DFT (PBEsol) predicts that Ga7Zn5La (C2) (remark: doubtful) has a density of states within about 0.4 eV of the Fermi level of 0.358 states/eV per atom.
DFT (PBEsol) gives CrMgP2O7 (C2) a largest spin moment on one atom of 3.294 μB.
optB88-vdW predicts that a Ca atom occupying a Mg lattice site in RhMgSb (F-43m) (1 out of 8) (remark: doubtful: it includes the strain energy of another functional's geometry) has a substitution energy of -0.8 eV.
vdW-DF3-opt2 predicts that the (100) Cd2MgO3 surface (Cmc21) (15.8 Å thin film) has an ionization potential of 6.1 eV.
DFT (r2SCAN) predicts that the (001) Ag2Au8Cr surface (P-1) (7.6 Å thin film) (remark: not the ground state) has a mean distance to the nearest neighbour of 2.775 Å, a distance between the film's outermost nuclei of 6.496 Å and a shortest distance between two atoms of 2.738 Å.
DFT (PBEsol) gives As substituting for Ge (9-fold site) in Y5Ge3 (Fmmm) (1 in 12) a substitution energy of -0.8 eV.
PET-OMat-S (machine-learned potential) predicts that AlNi2CuTe4 (I-4) has a formation energy of -0.2 eV per atom.
DFT (PBEsol) predicts that InPS2Se2 (C2) has a calculated smallest direct gap of 1.866 eV.
hybrid DFT (HSE06) predicts that the (101) InRu4Sc5 surface (P4/mmm) (9.4 Å thin film) has a work function of 3.6 eV.
DFT (r2SCAN) predicts that Fe substituting for Mo in scheelite-type BaMoO4 (I41/a) (1 in 4) has a net spin moment of the cell of 1.997 μB and a largest spin moment on one atom of 1.370 μB.
DFT (r2SCAN) predicts that Ge substituting for Si in Ca3SiO5 (P63mc) (1 in 4) has a substitution energy of 3.8 eV.
SCAN gives ordered Mg0.25Cd0.75S (P-43m) a volume of 24 Å³ per atom.
DFT (PBEsol) predicts that HfCa6Se6S2 (I4/mmm) has a formation energy of -1.9 eV per atom.
DFT (PBEsol) predicts that the (110) MoGeO4 surface (I41md) (6.8 Å thin film) has a largest spin moment on one atom of 0.000 μB.
r2SCAN+rVV10 gives the (10-10) Al3FeLa3Si2 surface (P-62m) (12.2 Å thin film) a density of states within about 0.2 eV of the Fermi level of 0.320 states/eV per atom.
HSEsol predicts that a neutral Ca vacancy in Mg4Ca3 (P63/m) (28 atoms per supercell) has a density of states within about 0.4 eV of the Fermi level of 0.618 states/eV per atom.
r2SCAN+SOC predicts that InZnY2 (Fm-3m) has a density of states within about 0.2 eV of the Fermi level of 0.640 states/eV per atom and a mean Fermi velocity of 3.769 10⁵ m/s.
SOGGA gives a neutral F vacancy (site 3 of 3) in CoCaF5 (C2/c) (28 atoms per supercell) (remark: not the ground state) a net spin moment of the cell of 15 μB and a largest spin moment on one atom of 3.071 μB.
r2SCAN+SOC predicts that the (010) surface of IrSi (iridium monosilicide) (P21/c) (11.4 Å thin film) has a calculated band gap of 0.0 eV.
AM05 gives antiperovskite SnCa3O (Pm-3m) a volume of 22 Å³ per atom. When it is measured, the volume is 22.59 Å³/atom (diffraction).
DFT (PBEsol) gives a Pd atom occupying a Pt lattice site (12-fold site) in Pt3SrP (C2/m) (1 out of 18) a substitution energy of 0.0 eV.
hybrid DFT (HSE06) predicts that Cu2GeO3 (Cc) has a lattice constant a of 5.735 Å, a lattice constant b of 10.55 Å, a lattice constant c of 5.399 Å, a density of 5.318 g/cm³, a mean distance to the nearest neighbour of 1.811 Å and a β of the conventional cell of 108.8 °.
HISS predicts that an As atom occupying a Ru lattice site in Al3Ru2 (I4/mmm) (10% As substitution) has a density of states within about 0.4 eV of the Fermi level of 0.236 states/eV per atom.
DFT (r2SCAN) predicts that the (100) Al3CuPt4 surface (Fmmm) (4.0 Å thin film) has a density of states within about 0.2 eV of the Fermi level of 0.412 states/eV per atom.
r2SCAN+D4 predicts that an Al atom occupying a Cu lattice site in CuBC4N4 (copper(I) tetracyanoborate) (P-43m) (1 out of 4) has a net spin moment of the cell of 2 μB and a largest spin moment on one atom of 0.094 μB.
DFT (r2SCAN) gives Al4CuPtSr2 (Pm) a density of states within about 0.4 eV of the Fermi level of 0.411 states/eV per atom.
DFT (r2SCAN) gives a neutral Au-on-Cr antisite in Au2PdCr (P4/mmm) (32 atoms per supercell) a density of states within about 0.4 eV of the Fermi level of 0.581 states/eV per atom, a spin polarisation near the Fermi level of 69.85 %, a net spin moment of the cell of 29.32 μB and a largest spin moment on one atom of 3.840 μB.
DFT (r2SCAN) predicts that a neutral Cu vacancy (4-fold site) in Cu4La2CaSi4 (Immm) (33 atoms per supercell) has a mean outward shift of the defect site's first shell of neighbours of 0.064 Å and a largest shift of a host atom of 0.113 Å.
DFT (PBEsol) gives the (11-20) surface of LaSc2NO2 (P-3m1) (8.0 Å film) a density of states within about 0.2 eV of the Fermi level of 0.466 states/eV per atom.
DFT (PBEsol) predicts that O substituting for N (site 1 of 3) in ScHf4N5 (C2/m) (1 in 15) has a density of states within about 0.4 eV of the Fermi level of 0.289 states/eV per atom.
hybrid DFT (HSE06) predicts that the (11-20) surface of BaLa2Pt (R-3m) (8.4 Å film) has a calculated band gap of 0.0 eV.
MS-PBEl gives IrRu2Sc3 (P-3m1) a calculated band gap of 0.0 eV.